First-principles data

According to SevenNet-l3i5 (machine-learned potential), W substituting for Mo in β-MoGe2 (I4/mmm) (under +1% of biaxial strain in the (001) plane, 1 in 9) has a ΔE_sub of 0.6 eV.
At the DFT (LDA) level, a two-dimensional (2D) nanosheet of MoWO6 (Amm2) (1 layer) (remark: doubtful) shows an E_vac − E_VBM of 8.4 eV.
At the DFT-PBEsol level, Sb substituting for Cu in CuAl2O4 (I41/amd) (1 in 4) shows a length of lattice vector a of 5.813 Å, a c-axis lattice parameter of 8.177 Å, an avg. dopant–NN distance (4 neighbors) of 2.057 Å and a relative change in mean atomic volume of 4.525 %.
At the r²SCAN+rVV10 level, a neutral vacancy on the silicon sublattice (site 1 of 2) in SnMg4GeSi2N8 (P1) (32-atom cell) (remark: doubtful) shows a total magnetization of the cell of 2 Bohr magnetons and a maximum local spin moment of 0.640 Bohr magnetons.
According to DFT-PBEsol, Mn substituting for Fe (next to 4 Co, 4 Ni and 4 Pd) in Fe3CoPd4Ni4 (Pmm2) (8.33% Mn) has a density of states within about 0.4 eV of the Fermi energy of 0.844 states/eV per atom, a spin polarization near EF of -54.96 %, a total magnetization of the cell of 58.84 Bohr magnetons and a maximum local spin moment of 3.262 Bohr magnetons.
At the DFT-PBEsol level, the GaBP2(11-20) surface (P3m1) (7.0 Å film) shows a mean nearest-neighbour distance of 2.028 Å, a z_max − z_min of the slab's atomic positions of 6.032 Å and a closest atom–atom distance of 1.900 Å.
According to TPSS, the (100) surface of Sc5InN6 (C2/m) (14.3 Å film) (remark: doubtful: it includes the strain energy of another functional's geometry) has a surface energy σ of 2.8 J m⁻².
At the DFT-PBE level, zinc-blende aluminium phosphide (F-43m) shows a calculated max. energy gap near EF of 1.625 eV and a calculated gap between the highest occupied and lowest unoccupied levels of 1.625 eV. In experiments on AlP (F-43m), the band gap is 2.45 eV (300 K, indirect).
At the SevenNet-l3i5 (machine-learned potential) level, a neutral Ru vacancy (next to 8 Al, 1 Pt and 5 Ru) in Ru2Pt2NiAl5 (P4mm) (40-atom cell, from the pure elements) shows a defect formation enthalpy ΔHf of 1.3 eV.
At the DFT-PBEsol level, PtCo2Fe (Pmmm) shows a compression modulus of 235 GPa.
According to PBE+D3(BJ), a neutral vacancy on the tellurium sublattice (site 3 of 6) in BiSb3Te6 (Cm) (30-atom cell, from the pure elements) has a defect formation enthalpy ΔHf of 1.9 eV.
According to DFT-r2SCAN, barium pernitride (C2/c) has an atomic volume of 18 Å3/atom. As measured, it has a volume of 18.39 Å³/atom (295 K, diffraction).